DFT results

DFT (PBEsol) gives Ga₂InN₂Sb [Imm2, #44] an a-axis length of 3.185 Å, a length of lattice vector b of 12.17 Å, a unit-cell parameter c of 5.262 Å, a density of 6.577 g/cm³, a ⟨dNN⟩ of 2.155 Å and a smallest first-neighbour distance of gallium of 1.913 Å.
DFT (PBE) predicts that LuF3 [P-3m1] (-1.2% uniaxial strain along [0001]) (remark: doubtful) has an a-axis length of 3.877 Å, a unit-cell parameter c of 4.201 Å, a ⟨dNN⟩ of 2.192 Å, a smallest first-neighbour distance of lutetium of 2.100 Å and a distance from lutetium to the furthest atom in its first coordination sphere of 2.283 Å.
r2SCAN+D3(BJ) gives WMo3S6Se2 [Pmm2] an a-axis length of 3.201 Å, a length of lattice vector b of 12.55 Å, a unit-cell parameter c of 5.542 Å, a density of 6.131 g/cm³, a ⟨dNN⟩ of 2.419 Å and a smallest first-neighbour distance of molybdenum of 2.391 Å.
DFT (PBEsol) gives GeSi₂O₆ [C222, #21] an a-axis length of 5.132 Å, a length of lattice vector b of 9.031 Å, a unit-cell parameter c of 5.657 Å, a density of 2.847 g/cm³, a ⟨dNN⟩ of 1.627 Å and a smallest first-neighbour distance of germanium of 1.730 Å.
DFT (PBE) gives TbFe2SiC [Cmcm] an a-axis length of 3.766 Å, a length of lattice vector b of 10.41 Å and a unit-cell parameter c of 6.768 Å.
DFT (PBE) predicts that Ga₂InYN₄ [Cm, #8] has an a-axis length of 10.65 Å, a length of lattice vector b of 3.190 Å, a unit-cell parameter c of 5.814 Å, a density of 6.747 g/cm³, a ⟨dNN⟩ of 2.112 Å and a cell angle beta (conventional cell) of 96.06 °.
PBE+D3(BJ) predicts that In2SeS [P-3m1] has an a-axis length of 3.956 Å, a unit-cell parameter c of 16.46 Å, a density of 5.072 g/cm³ and a ⟨dNN⟩ of 2.598 Å.
rev-vdW-DF2 gives SnGe3Se3Te [Pm] (-4.5% biaxial strain in the (001) plane) an a-axis length of 4.437 Å, a length of lattice vector b of 3.819 Å, a unit-cell parameter c of 11.55 Å, a density of 5.948 g/cm³, a ⟨dNN⟩ of 2.661 Å and a smallest first-neighbour distance of selenium of 2.583 Å.
DFT (PBEsol) predicts that ordered PtSe₀.₅Te₁.₅ [P1, #1] has an a-axis length of 3.977 Å, a length of lattice vector b of 6.437 Å, a unit-cell parameter c of 6.448 Å, a density of 10.18 g/cm³ and a ⟨dNN⟩ of 2.625 Å.
PBE+D3(BJ) gives TiS2 [P-3m1] (-2.4% uniaxial strain along [1-100]) an a-axis length of 3.303 Å, a unit-cell parameter c of 5.543 Å, a density of 3.500 g/cm³, a ⟨dNN⟩ of 2.390 Å, a smallest first-neighbour distance of sulfur of 2.390 Å and a distance from sulfur to the furthest atom in its first coordination sphere of 2.408 Å. When unstrained TiS2 (P-3m1) is measured, a = 3.409, c = 5.703 Å (powder X-ray diffraction). When unstrained TiS2 (hexagonal, P-3m1) is measured, the density is 3.22 g/cm³.
DFT-LDA gives Ca2TaSnO6 [P4/mmm] an a-axis length of 5.643 Å, a unit-cell parameter c of 3.976 Å, a density of 6.242 g/cm³, a ⟨dNN⟩ of 2.151 Å, a smallest first-neighbour distance of tantalum of 1.984 Å and a distance from tantalum to the furthest atom in its first coordination sphere of 1.988 Å.
DFT (PBEsol) gives ScY [P6̄m2, #187] ((0001) in-plane biaxial strain of +2.4%) an a-axis length of 3.529 Å, a unit-cell parameter c of 5.257 Å, a density of 3.921 g/cm³, a ⟨dNN⟩ of 3.325 Å, a smallest first-neighbour distance of yttrium of 3.325 Å and a distance from yttrium to the furthest atom in its first coordination sphere of 3.529 Å.
DFT (PBEsol) gives A15 GaV₃ (pressure: 16 GPa) an a-axis length of 4.608 Å, a density of 7.556 g/cm³, a ⟨dNN⟩ of 2.372 Å, a smallest first-neighbour distance of gallium of 2.576 Å, a distance from gallium to the furthest atom in its first coordination sphere of 2.576 Å and a volumetric strain of -7.126 %. Experimentally, GaV3 (A15, Pm-3n) at ambient pressure has a = 4.816 Å. Experimentally, GaV3 (Pm-3n) at ambient pressure has a density of 6.64 g/cm³ (x-ray lattice parameters).
DFT (PBE) predicts that Ga₈P₃As₂Sb₃ [P3m1, #156] has an a-axis length of 4.116 Å, a unit-cell parameter c of 27.17 Å, a density of 4.857 g/cm³ and a ⟨dNN⟩ of 2.483 Å.
DFT (PBEsol) predicts that a 2D sheet of GeP has an a-axis length of 3.606 Å, a length of lattice vector b of 21.13 Å, a ⟨dNN⟩ of 2.340 Å and a vertical distance between the top and bottom atoms of 4.940 Å.
DFT (PBE) gives NbTi₂Hf₃N₆ [Amm2, #38] an a-axis length of 5.375 Å, a length of lattice vector b of 3.061 Å, a unit-cell parameter c of 15.90 Å, a density of 10.26 g/cm³, a ⟨dNN⟩ of 2.195 Å and a smallest first-neighbour distance of nitrogen of 2.178 Å.
rev-vdW-DF2 predicts that VSn3S7Se [P3m1] (-2% biaxial strain in the (0001) plane) has an a-axis length of 3.550 Å, a unit-cell parameter c of 23.80 Å, a density of 4.542 g/cm³, a ⟨dNN⟩ of 2.535 Å, a smallest first-neighbour distance of tin of 2.557 Å and a distance from tin to the furthest atom in its first coordination sphere of 2.668 Å.
DFT (PBE) gives a 2D sheet of C an a-axis length of 2.466 Å, a ⟨dNN⟩ of 1.424 Å, a vertical distance between the top and bottom atoms of 0.000 Å, a smallest first-neighbour distance of carbon of 1.424 Å and a distance from carbon to the furthest atom in its first coordination sphere of 1.424 Å.
DFT (PBEsol) gives ordered LiCl₀.₅Br₀.₅ [P3m1, #156] ((0001) in-plane biaxial strain of +1%) an a-axis length of 4.049 Å, a unit-cell parameter c of 6.330 Å, a density of 2.388 g/cm³, a ⟨dNN⟩ of 2.396 Å, a smallest first-neighbour distance of chlorine of 2.344 Å and a distance from chlorine to the furthest atom in its first coordination sphere of 2.413 Å.
DFT (r2SCAN) gives MgAl2CGe [P3m1] (at 4.5 GPa) an a-axis length of 3.700 Å, a unit-cell parameter c of 6.171 Å, a density of 3.698 g/cm³, a ⟨dNN⟩ of 2.251 Å, a smallest first-neighbour distance of carbon of 2.047 Å and a distance from carbon to the furthest atom in its first coordination sphere of 2.164 Å.
PBE+D3(BJ) gives ordered W₀.₇₅Mo₀.₂₅Se₂ [Imm2, #44] ((010) in-plane biaxial strain of -4.5%) an a-axis length of 3.133 Å, a length of lattice vector b of 26.02 Å, a unit-cell parameter c of 5.427 Å, a density of 9.605 g/cm³, a ⟨dNN⟩ of 2.510 Å and a smallest first-neighbour distance of molybdenum of 2.505 Å.
DFT (PBE) predicts that VPrGe₃ [P6₃/mmc, #194] has an a-axis length of 6.287 Å and a unit-cell parameter c of 5.645 Å. As measured, it has a = 6.229, c = 5.657 Å (polycrystal, powder X-ray diffraction).
DFT (PBE) gives Zr₂CSi [Pmmn, #59] an a-axis length of 3.311 Å, a length of lattice vector b of 5.162 Å, a unit-cell parameter c of 7.615 Å, a density of 5.679 g/cm³ and a ⟨dNN⟩ of 2.379 Å.
DFT (r2SCAN) predicts that Si₇C [Amm2, #38] has an a-axis length of 3.645 Å, a length of lattice vector b of 7.356 Å, a unit-cell parameter c of 10.39 Å, a density of 2.485 g/cm³, a ⟨dNN⟩ of 2.143 Å and a smallest first-neighbour distance of silicon of 1.994 Å.